Simulation summary

| formula | symmetry | case | method | remark | top zone-centre optical mode [cm^-1] | measured |
|---|---|---|---|---|---|---|
| CdMgTeS | Pm, #6 | applied [001]–[010] shear of +5.4% | r2SCAN | without LO-TO splitting | 334 | - |
| wurtzite zinc(II) sulfide | - | - | PBEsol | without LO-TO splitting | 337 | ZnS (F-43m): highest zone-centre phonon 278 cm⁻¹ (at 16 K, by Raman scattering) |
| Bi<sub>2</sub>Cu<sub>2</sub>Ba | P4/nmm, #129 | - | HISS | without LO-TO splitting | 154 | - |
| Cu<sub>3</sub>ZrY<sub>2</sub> | P-3m1, #164 | - | PET-OMat-S (machine-learned potential) | without LO-TO splitting | 159 | - |
| CsPbAlCl6 | P312 | - | r2SCAN | without LO-TO splitting | 331 | - |
| CuPt<sub>2</sub>Zr | I4/mmm, #139 | cell parameters taken from TiPt<sub>2</sub>Cu | PBEsol | without LO-TO splitting | 252 | - |
| In<sub>5</sub>Pd<sub>2</sub>Sr | C2/m, #12 | cell parameters taken from SrCu<sub>2</sub>In<sub>5</sub> | PBEsol | without LO-TO splitting | 228 | - |
| Ca3MgPSbI2 | Pm | - | r2SCAN | without LO-TO splitting | 288 | - |